First-principles data

Sc2InGaO6 [R3], +1% biaxial strain in the (11-20) plane by MACE-MPA-0 (machine-learned potential) -> cell volume per atom 11.9 Å^3/atom
Mn2CuAl [Pmmm], +2.25% shear strain between [010] and [100] by r2SCAN -> near-Fermi-level density of states (DOS, window half-width ≈ 0.2 eV) 0.608 states/eV per atom, mean carrier speed at the Fermi energy 3.726 10⁵ m/s, spin polarisation of the electronic states near the Fermi level -53.21 %, highest spin magnetic moment among all atomic sites 3.255 μ_B
B1 KCl by MACE-MPA-0 (machine-learned potential) -> cell volume per atom 32.7 Å^3/atom [measured: volume 31.15 Å³/atom (diffraction)]
hexagonal InTe [P-6m2, no. 187] by HSE06@PBE (remark: doubtful: differences from other cells or methods may come from unequal k-meshes, smearings or other settings) -> calculated band gap Eg 0.72 eV [measured: InTe (I4/mcm): band gap 0.22 eV (polycrystal, optical absorption)]
monoclinic LuBiTa2Se8 [Cm, no. 8] by r2SCAN -> electron effective mass 0.41 m_0
rhombohedral InSe by PBE+D3 -> calculated band gap Eg 0.26 eV [measured: band gap 1.25 eV (γ, single crystal, 298 K, PL peak energy, exfoliated multilayer flake about 20 nm thick, photoluminescence)]
orthorhombic ZrTiO4 [Pmn21, no. 31], +1% strain applied along the [100] axis by PET-MAD-S 1.6 (machine-learned potential) -> total energy per atom referenced to zero strain 0.862 meV/atom, uniaxial stress σ (positive in tension) 1.467 GPa
orthorhombic Ba2BiTaO6 [Pmm2, no. 25], +2% strain applied along the [001] axis by PBE -> total energy per atom referenced to zero strain 0.789 meV/atom, uniaxial stress σ (positive in tension) 0.700 GPa
rhombohedral CdZnS2 [R3m, no. 160] by PBEsol -> heat of formation -0.70 eV atom⁻¹
monoclinic HfZrSnGeO8 [Pm, no. 6] by WC -> calculated band gap Eg 2.04 eV
NbSnSe4, sheet by LDA -> mean nearest-neighbour (NN) spacing 2.596 Å, distance between the outermost atomic planes 3.142 Å, cell parameter a 3.516 Å, unit cell dimension b 6.724 Å, avg. NN distance at the Nb site (6 neighbors) 2.578 Å
rhombohedral In3GaAl3P7 [R3m, no. 160] by GFN1-xTB (tight binding) (remark: without LO-TO splitting) -> top zone-centre optical mode 397 cm⁻¹
MgS [P63mc], -1.5% uniaxial strain along [1-100], other dimensions held by r2SCAN -> calculated min. direct gap 4.108 eV
CdSe [Fm-3m] by PBEsol (remark: doubtful) -> near-Fermi-level density of states (DOS, window half-width ≈ 0.2 eV) 0.197 states/eV per atom
hexagonal Nb4FeC3 [P63/mmc, no. 194] by PBE -> calculated k-mesh bandgap (can be wider than the actual bandgap, values under 0.1 eV given as 0) 0.00 eV
tetragonal HfSiO4 [I-4m2, no. 119], +1.5% equibiaxial strain in (001) by LDA -> cell parameter a 3.737 Å, lattice parameter c 9.603 Å, ρ 6.700 g cm⁻³, mean nearest-neighbour (NN) spacing 1.825 Å, minimum distance from Si to its nearest neighbors 1.729 Å, longest center-to-vertex distance in the Si coordination polyhedron 1.889 Å [measured: unstrained HfSiO4 (tetragonal, I41/amd): density 7 g/cm³ (298 K)]
hexagonal Na2Be3S4 [P-6m2, no. 187] by PET-OMat-S (machine-learned potential) -> elastic stiffness coefficient c44 6.40 GPa, Poisson's ratio νH in the Hill approximation 0.282
Sn2GeCdO4, isolated sheet by revPBE -> calculated band gap Eg 1.46 eV
trigonal PbZn3S4 [P3m1, no. 156] by LDA -> heat of formation -0.74 eV atom⁻¹
cubic TbCd2Ga [Fm-3m, no. 225] by PBEsol -> mean carrier speed at the Fermi energy 1.369 10⁵ m/s, spin polarisation of the electronic states near the Fermi level -77.88 %, highest spin magnetic moment among all atomic sites 5.622 μ_B
cubic Ag2O [Pn-3m, no. 224], -0.8% equibiaxial strain in (001) by PBEsol -> total energy per atom referenced to zero strain -0.048 meV/atom, mean in-plane stress σ∥ (positive = tensile) 0.009 GPa
D03 Fe3Ga [Fm-3m, no. 225] by r²SCAN+rVV10 (remark: doubtful: it includes the strain energy of another functional's geometry) -> heat of formation -0.07 eV atom⁻¹
tetragonal FeNbO4 [I-4m2, no. 119] by TPSS (remark: not the ground state) -> magnetic moment 0.83 μB/atom
orthorhombic Ca2CuGe [Amm2, no. 38] by PBEsol -> cell volume per atom 24.0 Å^3/atom
cubic AgWO3 [Pm-3m, no. 221] by LDA -> calculated band gap Eg 0.00 eV
bcc Sn [Im-3m], at 0.5 GPa by SCAN -> calculated band gap Eg 0.00 eV [measured: Sn (Fd-3m) at ambient pressure: band gap 0 eV (at an unstated temperature)]
rhombohedral Ge3Si3N8 [R-3m, no. 166] by HSE06@PBE -> calculated min. direct gap 3.947 eV
orthorhombic Rb2LiVS4 [Fddd, no. 70], lattice parameters set to Cs2LiVS4 values by r2SCAN -> electron effective mass 1.97 m_0
orthorhombic PbFeBO4 [Pnma, no. 62] by PBE+U -> cell parameter a 7.285 Å, unit cell dimension b 6.085 Å, lattice parameter c 8.337 Å [measured: a = 6.984, b = 5.974, c = 8.345 Å (diffraction, on the paper's own axes)]
tetragonal FePtNi [I4mm, no. 107] by PET-OMat-S (machine-learned potential) -> heat of formation -0.11 eV atom⁻¹
tetragonal Cs3NbO8 [I-42m, no. 121] by PBEsol -> elastic stiffness coefficient c33 41.00 GPa, elastic stiffness coefficient c44 8.24 GPa, Poisson's ratio νH in the Hill approximation 0.328, longitudinal sound velocity vl (polycrystalline) 3.125 km/s, polycrystalline shear wave velocity 1.581 km/s, θD from the mean sound velocity 199.4 K
trigonal InAlN2 [P3m1, no. 156], -1.5% strain applied along the [0001] axis by PBEsol -> total energy per atom referenced to zero strain 2.369 meV/atom, uniaxial stress σ (positive in tension) -3.701 GPa